First-principles data

Q: What does GGA-PBE give for Ta₂MgLi₂O₇ (space group I4/mmm)?
A: The crystallographic density D_x is 5.968 g/cm^3, the average nearest-neighbor distance is 2.034 Å, the length of lattice vector a is 3.933 Å, the cell length c is 18.43 Å and the average distance from the Ta site to its 6 nearest neighbors is 1.978 Å.

Q: What does GGA-PBEsol give for InSb₄AlN₆ (space group P3m1)?
A: The crystallographic density D_x is 5.796 g/cm^3, the average nearest-neighbor distance is 2.092 Å, the length of lattice vector a is 3.283 Å, the cell length c is 21.88 Å and the average distance from the Sb site to its 4 nearest neighbors is 2.378 Å.

Q: What does DFT-LDA give for cubic barium zirconate (+1.5% equibiaxial strain in (001))?
A: The crystallographic density D_x is 6.233 g/cm^3, the average nearest-neighbor distance is 2.262 Å, the shortest bond length from Zr to its first coordination sphere is 2.065 Å, the longest Zr–neighbour distance in the first coordination sphere is 2.112 Å and the ε_zz (z normal to the (001) plane) is -0.722 %.
In experiments on unstrained BaZrO3 (cubic, Pm-3m), the density is 6.26 g/cm³ (theoretical (X-ray) density).

Task: estimate the GGA-PBEsol result for HfZrN2 (space group Fdd2).
Answer: crystallographic density D_x 10.69 g/cm^3, average nearest-neighbor distance 2.247 Å, length of lattice vector a 10.82 Å, unit cell dimension b 10.88 Å and cell length c 6.286 Å

Task: estimate the GGA-PBE result for bcc tungsten.
Answer: crystallographic density D_x 18.88 g/cm^3, average nearest-neighbor distance 2.759 Å, length of lattice vector a 3.186 Å and average distance from the W site to its 8 nearest neighbors 2.759 Å
Experimentally, it has a density of 19.3 g/cm³ (bulk) and a = 3.158 Å (bcc, 298 K).

Q: What does rev-vdW-DF2 give for SnZnS₂ (space group P4mm)?
A: The crystallographic density D_x is 4.565 g/cm^3, the average nearest-neighbor distance is 2.509 Å, the length of lattice vector a is 4.817 Å and the average distance from the Zn site to its 4 nearest neighbors is 2.414 Å.

Q: What does GGA-PBE give for AlYB₂N₄ (space group Pm)?
A: The crystallographic density D_x is 3.792 g/cm^3, the average nearest-neighbor distance is 1.626 Å, the length of lattice vector a is 4.828 Å, the unit cell dimension b is 2.821 Å, the cell length c is 6.226 Å and the cell angle beta (conventional cell) is 92.10 °.

Task: estimate the GGA-PBEsol result for In₂SbAs (space group Ima2).
Answer: crystallographic density D_x 5.691 g/cm^3, average nearest-neighbor distance 2.682 Å, length of lattice vector a 8.888 Å, unit cell dimension b 8.900 Å and cell length c 12.58 Å

Q: What does GGA-PBEsol give for YGa2InN4 (space group P2/m)?
A: The crystallographic density D_x is 7.265 g/cm^3, the average nearest-neighbor distance is 2.160 Å, the length of lattice vector a is 5.440 Å, the unit cell dimension b is 3.239 Å, the cell length c is 5.457 Å and the cell angle beta (conventional cell) is 108.4 °.

Q: What does GGA-PBE give for AuCuO₂ (space group R-3m)?
A: The crystallographic density D_x is 8.250 g/cm^3, the average nearest-neighbor distance is 1.917 Å, the length of lattice vector a is 3.530 Å, the cell length c is 16.36 Å and the average distance from the Au site to its 6 nearest neighbors is 2.235 Å.

Q: What does rev-vdW-DF2 give for Ga2Se2Te (space group R-3m)?
A: The crystallographic density D_x is 5.931 g/cm^3, the average nearest-neighbor distance is 2.616 Å, the length of lattice vector a is 3.804 Å, the cell length c is 28.48 Å and the average distance from the Ga site to its 6 nearest neighbors is 2.756 Å.

Task: estimate the GGA-PBE result for SnGeSe₂ (space group P4/mmm).
Answer: crystallographic density D_x 5.718 g/cm^3, average nearest-neighbor distance 2.937 Å, length of lattice vector a 4.156 Å, cell length c 5.874 Å and average distance from the Se site to its 6 nearest neighbors 2.938 Å

Q: What does GGA-PBEsol give for Ga₆P₄SbAs (space group Cm)?
A: The crystallographic density D_x is 4.703 g/cm^3, the average nearest-neighbor distance is 2.382 Å, the length of lattice vector a is 6.837 Å, the unit cell dimension b is 11.84 Å, the cell length c is 6.836 Å and the cell angle beta (conventional cell) is 109.5 °.

Task: estimate the DFT-LDA result for sellaite (magnesium fluoride) (initial symmetry Pnnm).
Answer: crystallographic density D_x 3.321 g/cm^3, average nearest-neighbor distance 1.949 Å, length of lattice vector a 4.549 Å, cell length c 3.011 Å and minimum distance from Mg to any other atom 1.949 Å
Experimentally, it has a density of 3.13 g/cm³ (293 K) and a = 4.62 Å (tP6).

Q: What does GGA-PBEsol give for WFe₇ (space group Im-3m)?
A: The crystallographic density D_x is 10.41 g/cm^3, the average nearest-neighbor distance is 2.460 Å, the length of lattice vector a is 5.682 Å and the average distance from the W site to its 8 nearest neighbors is 2.460 Å.

Q: What does rev-vdW-DF2 give for germanium carbide (GeC) (space group P6₃/mmc)?
A: The crystallographic density D_x is 4.333 g/cm^3, the average nearest-neighbor distance is 1.866 Å, the length of lattice vector a is 3.232 Å, the cell length c is 7.172 Å and the average distance from the Ge site to its 3 nearest neighbors is 1.866 Å.

Q: What does GGA-PBEsol give for AlCu (space group Pm-3m)?
A: The crystallographic density D_x is 5.811 g/cm^3, the average nearest-neighbor distance is 2.561 Å, the length of lattice vector a is 2.958 Å and the average distance from the Cu site to its 8 nearest neighbors is 2.561 Å.
Experiment gives AlCu (η, C2/m) a density of 5.31 g/cm³.

Q: What does PBE+D3(BJ) give for Mo₂S₃Se (space group R3m)?
A: The crystallographic density D_x is 5.726 g/cm^3, the average nearest-neighbor distance is 2.421 Å, the length of lattice vector a is 3.183 Å, the cell length c is 36.39 Å and the average distance from the Mo site to its 6 nearest neighbors is 2.432 Å.

Task: estimate the GGA-PBEsol result for ZnHf2O5 (space group Cmcm).
Answer: crystallographic density D_x 7.905 g/cm^3, average nearest-neighbor distance 2.003 Å, length of lattice vector a 3.933 Å, unit cell dimension b 10.25 Å, cell length c 10.47 Å and average distance from the Hf site to its 6 nearest neighbors 2.077 Å

Q: What does GGA-PBE give for CaGe₂SiS₅ (space group Cm)?
A: The crystallographic density D_x is 3.172 g/cm^3, the average nearest-neighbor distance is 2.387 Å, the length of lattice vector a is 11.96 Å, the unit cell dimension b is 5.386 Å, the cell length c is 8.488 Å and the cell angle beta (conventional cell) is 134.3 °.

Task: estimate the GGA-PBEsol result for LiMnS2 (space group C2/m) (remark: not the ground state).
Answer: crystallographic density D_x 3.584 g/cm^3, average nearest-neighbor distance 2.366 Å, length of lattice vector a 5.899 Å, unit cell dimension b 3.396 Å, cell length c 5.828 Å and cell angle beta (conventional cell) 91.20 °

Task: estimate the GGA-PBEsol result for PbZrBa₂O₆ (space group P4/mmm).
Answer: crystallographic density D_x 7.315 g/cm^3, average nearest-neighbor distance 2.275 Å, length of lattice vector a 4.242 Å, cell length c 8.441 Å and average distance from the Zr site to its 4 nearest neighbors 2.091 Å

Task: estimate the GGA-PBE result for Zr₂Ag (space group I4/mmm).
Answer: crystallographic density D_x 7.515 g/cm^3, average nearest-neighbor distance 3.037 Å, length of lattice vector a 3.250 Å, cell length c 12.15 Å and average distance from the Ag site to its 12 nearest neighbors 3.108 Å
Experimentally, it has a = 3.246, c = 12.004 Å (diffraction).

Task: estimate the GGA-PBE result for CoPtSi₄ (space group R-3m).
Answer: crystallographic density D_x 6.999 g/cm^3, average nearest-neighbor distance 2.340 Å, length of lattice vector a 3.903 Å, cell length c 19.77 Å and average distance from the Pt site to its 8 nearest neighbors 2.498 Å